{"compound": "rhombohedral SrPdBr6", "space_group": "R-3, #148", "method": "PBEsol", "average volume per atom [Å3/atom]": 29}
{"compound": "orthorhombic Cu2MnTiS4", "space_group": "Fmm2, #42", "system": "at the lattice parameters of Cu2MnZrS4", "method": "HISS", "total magnetic moment per atom [μB per atom]": 0.0}
{"compound": "La2Zr2O7", "space_group": "Fd-3m", "method": "HSE12", "theoretical min. direct gap [eV]": 6.162}
{"compound": "tetragonal Sr3Fe2O4I2", "space_group": "I4/mmm, #139", "method": "PET-OMat-S (machine-learned potential)", "remark": "without LO-TO splitting", "highest optical phonon frequency at Γ [cm-1]": 465}
{"compound": "tetragonal V5MoC4", "space_group": "P4/m, #83", "method": "GFN1-xTB (tight binding)", "min. optical phonon freq. at Γ (imag. as negative) [cm-1]": 115.2}
{"compound": "orthorhombic SrSn2Se3", "space_group": "Immm, #71", "method": "HLE17", "theoretical electronic band gap [eV]": 1.3}
{"compound": "trigonal HfMnTe4", "space_group": "P-3m1, #164", "method": "HSE06", "maximum site-projected spin moment [μ_B]": 3.967}
{"compound": "rhombohedral Sr2Cu2Al", "space_group": "R-3m, #166", "method": "HSE06", "N(E) within ~0.2 eV of E_F [states/eV per atom]": 0.510}
{"compound": "cubic MgV3N", "space_group": "Pm-3m, #221", "method": "r2SCAN", "N(E) within ~0.2 eV of E_F [states/eV per atom]": 0.773, "DOS spin polarization near E_F [%]": 4.66, "modulus of rigidity (Hill average) [GPa]": 47.61, "Young's modulus (Voigt–Reuss–Hill average) [GPa]": 132.3, "second-order elastic constant C11 [GPa]": 221.9, "second-order elastic constant C12 [GPa]": 188.2}
{"compound": "TiCo7", "space_group": "Fm-3m", "method": "PBEsol", "lattice parameter a [angstrom]": 7.000, "crystal density [g/cm^3]": 8.915, "mean nearest-neighbour (NN) spacing [angstrom]": 2.475, "shortest Ti–neighbor distance in the first coordination shell [angstrom]": 2.475, "d_max from Ti to its first coordination shell [angstrom]": 2.475}
{"compound": "trigonal Co6NiTa2Ti2", "space_group": "P3m1, #156", "method": "MACE-MPA-0 (machine-learned potential)", "remark": "without LO-TO splitting", "highest optical phonon frequency at Γ [cm-1]": 257}
{"compound": "tetragonal CaCu2As2", "space_group": "P4/nmm, #129", "method": "SevenNet-0 (machine-learned potential)", "min. optical phonon freq. at Γ (imag. as negative) [cm-1]": 40.03}
{"compound": "orthorhombic ZrTa4Mo", "space_group": "Amm2, #38", "method": "EAM (force field)", "average volume per atom [Å3/atom]": 18}
{"compound": "hexagonal ScF3 (scandium fluoride)", "space_group": "P63/mmc, #194", "method": "BEEF-vdW", "remark": "doubtful", "electron band mass [m_e]": 4.24}
{"compound": "MgCdSeTe", "space_group": "R3m", "system": "+2% biaxial strain in the (10-10) plane, other dimensions held", "method": "evGW0@PBEsol", "theoretical min. direct gap [eV]": 1.746}
{"compound": "RuCu3Al3", "space_group": "R3m", "method": "SOGGA", "average volume per atom [Å3/atom]": 13}
{"compound": "hexagonal HfBi", "space_group": "P63/mmc, #194", "method": "r2SCAN", "average volume per atom [Å3/atom]": 26}
{"compound": "rhombohedral SnB2TiO6", "space_group": "R-3, #148", "method": "r2SCAN", "lattice parameter a [angstrom]": 4.905, "lattice parameter c [angstrom]": 16.05, "crystal density [g/cm^3]": 4.233, "mean nearest-neighbour (NN) spacing [angstrom]": 1.550}
{"compound": "CaSc2Pt3", "space_group": "P4/mmm", "method": "SCAN", "remark": "doubtful: it includes the strain energy of another functional's geometry", "ΔH_f [eV per atom]": -1.3}
{"compound": "tetragonal Ru4Au5", "space_group": "I4/mmm, #139", "method": "HSE06", "ΔH_f [eV per atom]": 0.4}
{"compound": "tetragonal ordered Ba0.5Sr0.5AuSBr", "space_group": "P4mm, #99", "method": "r2SCAN", "average volume per atom [Å3/atom]": 28}
{"compound": "orthorhombic Ni2AgPt4", "space_group": "Imm2, #44", "method": "PET-OMat-S (machine-learned potential)", "incompressibility [GPa]": 186}
{"compound": "Pt (platinum)", "method": "GFN1-xTB (tight binding)", "second-order elastic constant C11 [GPa]": 198.7, "second-order elastic constant C12 [GPa]": 189.1, "second-order elastic constant C44 [GPa]": -15.49, "lab value": "C11 = 346.7 GPa (single crystal, 300 K), C12 = 245.8 GPa (single crystal, 300 K, inelastic X-ray scattering), C44 = 76 GPa (fcc)"}
{"compound": "monoclinic Na2ScBiSe2S2", "space_group": "P2/m, #10", "system": "(001) biaxial strain, ε = +0.5%", "method": "vdW-DF-cx", "directional harmonic mean hole mass ⟨1/m_h*⟩⁻¹ [m_e]": 0.418, "E_strain [meV/atom]": 0.295, "direction-averaged in-plane stress σ_ip (positive for tension) [GPa]": 0.511}